First-principles data

Calculations on the (110) surface of Zn2TiO4 (P4322) with r²SCAN+rVV10 yield a specific surface energy of 1.28 J m⁻².
With DFT-r2SCAN, we obtain for BaRhSn (Pnma) a net magnetization of 0.00 μB per atom.
Calculations on Li3AgS2 (Ibam) with evGW0 yield a calculated Eg of 3.80 eV.
With DFT-r2SCAN, we obtain for HfZr₃N₂ (P-3m1) an E_f of -1.35 eV per atom.
With DFT-HSE06, we obtain for Tl2Cu2SnS4 (Ibam) a calculated Eg of 1.28 eV. In experiments on Tl2Cu2SnS4 (Ibam), the band gap is 1.4 eV (powder).
Calculations on the La₅IrS₄(110) surface (I4/m) with DFT-r2SCAN yield a WF of 2.33 eV.
With r²SCAN, for the best-conducting or the mean polarisation, we obtain for rhombohedral AgSbTe₂ (remark: above a zero of ε1 at 0.43 eV that is too damped to count) a lowest plasmon energy (best-conducting or mean polarization) of 6.54 eV.
Calculations on Ca₂CuO₃ (Immm) with r²SCAN+U yield a K0 of 125 GPa.
With DFT-HSE06, we obtain for Cd₂GeO₄ (Pnma) a net magnetization of 0.00 μB per atom.
Calculations on LaZrSbO6 (P312) with r²SCANh yield an ε∞ of 3.71, a minimum optical phonon frequency at q = 0 of 99 cm-1 and a max. Gamma-point phonon frequency (incl. LO/TO splitting) of 706 cm-1.
Calculations on Hg2SeS (P-4m2) with r²SCAN+rVV10 yield a V/N of 27.3 A^3/atom.
With DFT-HSE06, we obtain for SrCaSi (Pnma) a phonon thermal conductivity in the direction of highest conductivity at 300 K from HSE06 Boltzmann transport calculations of 2.49 W m⁻¹ K⁻¹.
Calculations on Tm2C2Te (C2/c) (temperature: 300) with Boltzmann equation in PET-OMat, on a structure that the potential relaxed and DFT didn't yield an average phonon broadening relative to mode frequency at 300 K from the BTE with a machine-learning force field of 3.92 %, a coherence fraction κC/κL at 300 K (MLIP, BTE) of 10.18 %, a MLIP-BTE ratio of four-phonon to total scattering for heat-conducting modes at T = 300 K of 13.0 % and a Λ at κ_cum/κL = 0.5 (MLP-based phonon BTE, 300 K) of 8.0 nm.
Calculations on Al₄Te₃S (P6₃mc) with r²SCAN+rVV10 yield a volumetric mass density of 3.77 g/cm³, an energy above the lowest-energy combination of other phases of 76 meV per atom and an atomization energy per atom of 3.72 eV per atom.
Calculations on Li2SnS3 (C2/c) with r²SCAN+rVV10 yield a volumetric mass density of 3.53 g/cm³, an energy above the lowest-energy combination of other phases of -23 meV per atom and an atomization energy per atom of 3.72 eV per atom. Experimentally, Li2SnS3 (C2/c) has a density of 3.507 g/cm³ (monoclinic, X-ray density).
With r²SCAN+rVV10, from the Fermi surface, we obtain for InSnTe2 (R-3m) an average plasma frequency of 4.70 eV.